{"formula": "Al2B4N5As", "sg": "Cm", "xc": "r2SCAN+rVV10", "a [angstrom]": 14.51, "b-axis lattice constant [angstrom]": 2.597, "unit-cell edge length c [angstrom]": 8.564, "volumetric mass density [g/cc]": 2.693, "nearest-neighbor distance averaged over all atoms [angstrom]": 1.556, "lattice parameter β (conventional cell) [°]": 112.3}
{"formula": "LiMnO2", "sg": "Pmmn", "case": "+0.5% biaxial strain in the (010) plane", "xc": "DFT (PBEsol)", "computed VBM–CBM gap [eV]": 0.96}
{"formula": "ZrNiGe2Si2", "sg": "C2", "xc": "DFT (PBE)", "density of states within about 0.2 eV of the Fermi energy [states/eV per atom]": 0.505}
{"formula": "ZnSnO3", "sg": "R32", "xc": "DFT (PBE)", "remark": "doubtful", "one-third of the trace of the high-frequency dielectric tensor": 4.964, "directionally averaged long-wavelength refractive index": 2.228}
{"formula": "ZnGeN2", "sg": "R-3m", "case": "(10-10) in-plane biaxial strain of +1%", "xc": "PET-OMAD-S (machine-learned potential)", "strain energy [meV per atom]": 2.583, "direction-averaged in-plane stress σ_ip (positive for tension) [GPa]": 4.211}
{"formula": "Cs2HgS2", "sg": "Pbam", "case": "+2.4% equibiaxial strain in (010), other strain components zero", "xc": "DFT (PBEsol)", "remark": "doubtful", "direction-averaged hole mass m_h (harmonic mean) [m_e]": 3.208}
{"formula": "rock-salt NaF", "sg": "Fm-3m", "experimental value": "volume = 12.49 Å³/atom (341 K, diffraction)", "xc": "DFT-LDA", "volume per atom [Å^3/atom]": 11.6}
{"formula": "hexagonal FeTe", "sg": "P63/mmc", "case": "started as P63/mmc", "experimental value": "FeTe (P4/nmm): ordered moment = 2.3 μB (for Fe, approximate)", "xc": "DFT (PBEsol)", "density of states within about 0.4 eV of the Fermi energy [states/eV per atom]": 0.912, "electron spin polarization in an energy window around E_F [%]": -19.85, "maximum local spin moment [Bohr magnetons]": 1.504}
{"formula": "Cu", "experimental value": "bulk modulus = 140 GPa (cold-drawn)", "xc": "GFN1-xTB (tight binding)", "bulk modulus [GPa]": 72}
{"formula": "CsBaInP2", "sg": "P-4m2", "xc": "PET-OMAD-S (machine-learned potential)", "ΔE_f [eV atom⁻¹]": -0.34}
{"formula": "PbCdS2", "sg": "R3m", "case": "using the PbCdSe2 cell parameters", "xc": "HSE06@PBE", "computed smallest valence-to-conduction band gap at the same k-point [eV]": 2.505}
{"formula": "beta-NiAl", "case": "(110) in-plane biaxial strain of -0.8%", "xc": "WC", "density of states within about 0.2 eV of the Fermi energy [states/eV per atom]": 0.408, "avg. Fermi velocity v_F [10⁵ m/s]": 7.399}
{"formula": "cubic LaCoO3", "sg": "Pm-3m", "case": "at 3 GPa", "xc": "PW91", "density of states within about 0.2 eV of the Fermi energy [states/eV per atom]": 0.749, "electron spin polarization in an energy window around E_F [%]": -76.26, "maximum local spin moment [Bohr magnetons]": 1.172}
{"formula": "Mg2PBr", "sg": "R3m", "case": "-3% equibiaxial strain in (11-20), other strain components zero", "xc": "GLLB-SC", "remark": "doubtful", "direction-averaged hole mass m_h (harmonic mean) [m_e]": 0.562}
{"formula": "ordered LaAl1.5In0.5", "sg": "Pmm2", "xc": "DFT (PBE)", "density of states within about 0.2 eV of the Fermi energy [states/eV per atom]": 0.537}
{"formula": "V5Co4As4", "sg": "I4/m", "xc": "DFT (PBE)", "volume per atom [Å^3/atom]": 13.1}
{"formula": "Cu2MnSnSe4", "sg": "Pmm2", "xc": "DFT (PBEsol)", "volume per atom [Å^3/atom]": 23.7}
{"formula": "Ru2Cu3", "sg": "R-3m", "xc": "DFT (PBE)", "density of states within about 0.2 eV of the Fermi energy [states/eV per atom]": 0.769}
{"formula": "Al4TeSe2S", "sg": "P3m1", "case": "+1.5% shear strain between [1-100] and [0001]", "xc": "PET-OMAD-S+D3(BJ) (machine-learned potential)", "strain energy [meV per atom]": 0.142, "shear stress [GPa]": 0.151}
{"formula": "ScGaInAlO6", "sg": "Cm", "xc": "DFT (PBEsol)", "a [angstrom]": 12.81, "b-axis lattice constant [angstrom]": 3.171, "unit-cell edge length c [angstrom]": 5.945, "volumetric mass density [g/cc]": 4.953, "nearest-neighbor distance averaged over all atoms [angstrom]": 1.866, "lattice parameter β (conventional cell) [°]": 102.0}
{"formula": "ordered In0.25Ga0.75N", "sg": "P3m1", "case": "under uniaxial strain of -3% in the [0001] direction", "xc": "mBJ", "electron effective mass [m_e]": 0.22}
{"formula": "SnSSe", "sg": "R3m", "experimental value": "SnSSe (alloy, P-3m1): band gap = 1.59 eV (nanostructure, diffuse reflectance)", "xc": "DFT (PBE)", "computed VBM–CBM gap [eV]": 0.00}
{"formula": "CuZrTeO6", "sg": "P4_2nm", "xc": "DFT (PBEsol)", "ΔE_f [eV atom⁻¹]": -1.74}
{"formula": "olivine LiMgPO4", "case": "using the LiMnPO4 cell parameters", "xc": "HSEsol", "computed smallest valence-to-conduction band gap at the same k-point [eV]": 7.002}